Computed values

Na2HfCl2Br4 in C2/m was studied in GGA-PBEsol (remark: doubtful: two programs disagree under PBEsol), where its volume equals 29.6 Å³/atom.
Rb2MoF4Br2 in I4/mmm, #139 was studied in LDA, where its volume equals 20.5 Å³/atom.
Within HSE12s, Sn2Si2Ge3C in Cmm2, #35 is found to have a volume of 21.1 Å³/atom.
Within SOGGA, CuIrSnS4 in Imma, #74 is found to have a volume of 18.2 Å³/atom.
Within SevenNet-0 (machine-learned potential), Ba3Ta2O8 in R-3m, #166 is found to have a volume of 18.2 Å³/atom.
Within rev-vdW-DF2, Mg2LaAg in F-43m, #216 is found to have a volume of 25.0 Å³/atom.
PdGe in P213, #198 was studied in HSE, where its volume equals 15.6 Å³/atom. Experiment gives PdGe (Pnma) a volume of 15.75 Å³/atom (diffraction).
CsKBr2 in Fm-3m was studied in GGA-PBEsol, where its volume equals 34.9 Å³/atom.
Within HSE12s, orthorhombic Cu2GeSe3 in Imm2 (+1% biaxial strain in the (010) plane) is found to have a volume of 22.2 Å³/atom. In experiments on unstrained Cu2GeSe3 (Cc), the volume is 21.48 Å³/atom (293 K, diffraction).
cubic perovskite BaNbO3 in Pm-3m was studied in MACE-MPA-0 (machine-learned potential), where its volume equals 14.3 Å³/atom. In the lab, it shows a volume of 13.18 Å³/atom (diffraction).
Sc2GeSb in R-3m, #166 was studied in r²SCAN, where its volume equals 23.1 Å³/atom.
Within GGA-PBEsol, ZrCu6Al in P4/mmm, #123 is found to have a volume of 13.2 Å³/atom.
Within r²SCAN, Rh2InSn3 in Fmm2, #42 is found to have a volume of 19.7 Å³/atom.
Within vdW-DF-C09, Hf3TaSe6Te2 in P2/m, #10 is found to have a volume of 24.8 Å³/atom.
Within PET-OMat-S (machine-learned potential), V3IrRh2 in C2/m is found to have a volume of 13.8 Å³/atom.
In4LiI5 in R-3m, #166 was studied in GGA-PBEsol, where its volume equals 36.6 Å³/atom.
Within HSE, HfTa2CN2 in I4mm is found to have a volume of 11.1 Å³/atom.
Within r2SCAN-L, Cu3Pt in I4/mmm, #139 is found to have a volume of 12.8 Å³/atom.
Ti2S3Te in P3m1, #156 was studied in rVV10, where its volume equals 21.6 Å³/atom.
Zn5S2Se2Te in R3m, #160 was studied in MACE-MPA-0 (machine-learned potential), where its volume equals 23.4 Å³/atom.
NbV5 in P-3m1, #164 was studied in TM, where its volume equals 14.1 Å³/atom.
NbAl7 in Fm-3m, #225 was studied in r²SCAN, where its volume equals 16.0 Å³/atom.
Within PET-OMat-S (machine-learned potential), BaSr2Mg2As4 in C2/m, #12 is found to have a volume of 28.3 Å³/atom.
Within r²SCAN, In2PSb in C2/m is found to have a volume of 24.4 Å³/atom.